Simulation summary

Q: What does r2SCAN give for cesium iridium sulfide (CsIrS2) (R-3m)?
A: The theoretical bandgap energy is 1.48 eV.

Q: What does HSE06 give for silver aluminium sulfide (P3m1)?
A: The unit cell dimension a is 3.519 Å, the lattice parameter c is 6.858 Å, the density ρ is 4.492 g/cm³ and the average nearest-neighbour interatomic distance is 2.413 Å.
In experiments on it, a = 3.5, c = 6.84 Å (diffraction). In experiments on AgAlS2 (chalcopyrite, I-42d), the density is 3.94 g/cm³.

Q: What does MACE-MPA-0 (machine-learned potential) give for Ta2SiP3 (P-4m2)?
A: The ΔE_f is -0.56 eV atom⁻¹.

Q: What does rVV10 give for Ga2AlTe3 (C2/m) (+1.2% uniaxial strain along [010])?
A: The mean atomic volume is 31.8 A^3/atom.

Q: What does PET-OMat-S (machine-learned potential) give for magnesium zinc mercury sulfide (Mg3Zn2HgS6) (P3m1)?
A: The ΔE_f is -0.99 eV atom⁻¹.

Task: estimate the HSE06 result for Ti5Co intermetallic (P4/mmm).
Answer: mean atomic volume 16.1 A^3/atom

Task: estimate the PBEsol result for NiAlCu2 intermetallic (I-4m2).
Answer: resistivity ρ at 300 K 5.7 μΩ·cm

Q: What does DD-RSH-CAM give for Zn6S5Te (Cm) (+1% uniaxial strain along [010])?
A: The theoretical lowest direct band-gap energy E_dir is 2.315 eV.

Q: What does HSE06 give for niobium boride (Nb3B2) (P4/mbm) (with the lattice vectors of V3B2)?
A: The electronic DOS in a window of about ±0.2 eV centered on the Fermi energy is 0.194 states/eV per atom.

Q: What does mBEEF give for TiO2-II (Pbcn)?
A: The mean atomic volume is 10.2 A^3/atom.
Measurements on TiO2 (P42/mnm) find a volume of 10.41 Å³/atom (diffraction).

Task: estimate the HSE06 result for Rh5Zn intermetallic (P4/mmm) (biaxially strained by +2.4% in the (001) plane, cell otherwise fixed).
Answer: lowest zone-centre optic mode frequency (negative when imaginary) 82.20 cm⁻¹

Q: What does SCAN give for wurtzite gallium nitride (under uniaxial strain of +2.4% in the [11-20] direction)?
A: The energy relative to the unstrained structure is 6.395 meV per atom and the longitudinal stress in uniaxial tension (+) or compression (−) is 7.010 GPa.

Q: What does PBEsol give for Cd3ZnSe2Te2 (P3m1)?
A: The ΔE_f is -0.46 eV atom⁻¹.

Task: estimate the HSE06 result for Rh6GaSn intermetallic (Cmmm).
Answer: mean atomic volume 14.3 A^3/atom

Task: estimate the PET-OMAD-S (machine-learned potential) result for Ag2HgI4 (P-42m).
Answer: bulk modulus 13 GPa

Task: estimate the PBEsol+D4 result for ceria (CeO2) (Fm-3m) (+4.5% shear strain between [001] and [110]).
Answer: lowest zone-centre optic mode frequency (negative when imaginary) 274.1 cm⁻¹, average high-frequency dielectric constant 7.690 and n_∞ (orientational average) 2.773
Experiment gives unstrained CeO2 (fluorite, Fm-3m) an electronic permittivity of 5.31 and a refractive index of 2.1 (visible).

Task: estimate the HSE06 result for ordered Ba0.5Ca0.5Mg (P4/mmm).
Answer: theoretical bandgap energy 0.00 eV

Q: What does PBEsol give for L21 MnCo2Al (biaxially strained by -0.8% in the (001) plane)?
A: The lowest zone-centre optic mode frequency (negative when imaginary) is 244.9 cm⁻¹.

Q: What does r2SCAN give for ordered Mg0.8Zn0.2O (I4/mmm) (biaxially strained by +2.4% in the (001) plane, cell otherwise fixed)?
A: The energy relative to the unstrained structure is 12.19 meV per atom and the mean in-plane normal stress in the tension-positive convention is 8.465 GPa.

Task: estimate the rVV10 result for C2BiSbO6 (R3m).
Answer: highest phonon frequency at q = 0 for the cell used in the calculation 1410 cm⁻¹

Task: estimate the PET-OMAD-S (machine-learned potential) result for ordered SnS0.5Se0.5 (R-3m).
Answer: mean atomic volume 24.9 A^3/atom

Q: What does r2SCAN give for Hg3Zn3Se4Te2 (Cm) (at 1 GPa)?
A: The maximum first-shell bond length around zinc is 2.644 Å and the relative change in volume ΔV/V_0 is -1.838 %.

Q: What does PET-OMat-S (machine-learned potential) give for WNi2Pt2 intermetallic (C2/m)?
A: The mean atomic volume is 13.7 A^3/atom.

Q: What does HSE06 give for ordered Al0.25In0.75OF (P3m1)?
A: The direction-averaged hole mass m_h (harmonic mean) is 3.892 m0, the polycrystalline shear modulus in the Voigt-Reuss-Hill approximation is 39.17 GPa, the aggregate Young's modulus Y (VRH) is 106.2 GPa, the highest phonon frequency at q = 0 for the cell used in the calculation is 688.4 cm⁻¹, the Poisson's ratio (Voigt–Reuss–Hill average) is 0.356 and the polycrystalline longitudinal sound velocity is 5.953 km s⁻¹.